DFT (PBEsol) predicts that HfPd2Te6 in R-3 has a formation energy per atom of -0.4 eV/atom. optPBE-vdW gives InGaS2Te in Cc a mixing energy relative to Ga2S2Te and In2S2Te in the I41md structure of 1.257 meV per atom. hybrid DFT (HSE06) gives MgS3Zn2 in Cmc21 a calculated minimum direct band gap of 3.730 eV. DFT (PBEsol) gives AgLa5 in P4/mmm a bulk elastic modulus of 32 GPa. DFT (r2SCAN) predicts that Ni2Si2Zr in I4/mmm (under uniaxial strain of +1.5% in the [001] direction) has a room-temperature resistivity of 13 uOhm cm. r2SCAN+D3(BJ)-ATM+SOC predicts that TiSe in Pnma has a DOS near E_F (about ±0.4 eV) of 0.559 states/eV per atom. DFT (LDA) predicts that wolframite-type GaNbO4 has a formation energy per atom of -2.7 eV/atom. DFT (PBEsol) gives ordered Zn0.75Cd0.25S in P-43m an ε_s of 9. DFT (PBEsol) predicts that Br6LiRbTe in P312 has a formation energy per atom of -1.1 eV/atom. r2SCAN+SOC gives RhV4 in I4/m a formation energy per atom of -0.3 eV/atom. SevenNet-0 (machine-learned potential) predicts that F8SiSr2 in C2/m has a formation energy per atom of -3.6 eV/atom. DFT (r2SCAN) gives ordered Hf0.25Ti0.75 in Cmcm an e-ph coupling constant of 0.578 and a mean free path l_e of conduction electrons at 300 K of 2.811 nm. DFT (r2SCAN) predicts that Pd5Ti3 in P4/mmm (+1.6% equibiaxial strain in (110), other strain components zero) (remark: without LO-TO splitting) has a highest phonon wavenumber at q = 0 (without LO–TO splitting) of 247 cm^-1. DFT (PBEsol) gives F4H2KTl in I422 a Debye characteristic temperature from elastic data of 211.5 K. DFT (r2SCAN) predicts that BaCa2NbO9SrTa in P3m1 has an average high-frequency dielectric constant of 3.638, a directionally averaged long-wavelength refractive index of 1.907 and a refractive index difference n_e − n_o of -0.162. SG4 gives Ni4PdSc in F-43m (under uniaxial strain of -3% in the [110] direction) a V/N of 12 Å³/atom. hybrid DFT (HSE06) gives Cl6CsInZn in P312 a formation energy per atom of -1.5 eV/atom. DFT (PBEsol) predicts that MoNiRu2 in P4/mmm has a bulk elastic modulus of 304 GPa. hybrid DFT (HSE06) gives ordered W0.5Mo0.5O3 in R3m a formation energy per atom of -2.0 eV/atom. DFT (LDA) predicts that Cd3Sc3As3SeS2 in Cm has an effective mass of electrons of 0.21 m_e. DFT (r2SCAN) gives Cl6CuSn in R-3 a DOS near E_F (about ±0.2 eV) of 0.611 states/eV per atom, a spin polarisation in the vicinity of the Fermi level of -100 % and a max. atomic spin moment m_s of 0.552 μB. DFT (PBEsol) predicts that ordered Mg0.5Cd0.5O in Pmmn has a S-wave velocity of the polycrystalline material of 3.369 km/s and a Debye characteristic temperature from elastic data of 499.2 K. DD-r2SCANH gives beta′-MoO3 in P21/c (-1% biaxial strain in the (001) plane) a calculated minimum direct band gap of 3.020 eV. As measured, MoO3 (orthorhombic alpha-MoO3, Pnma) has a smallest direct gap of 3.2 eV (nanostructure, diffuse reflectance spectroscopy). DFT (LDA) gives CaH6IrRb in F-43m a V/N of 12 Å³/atom.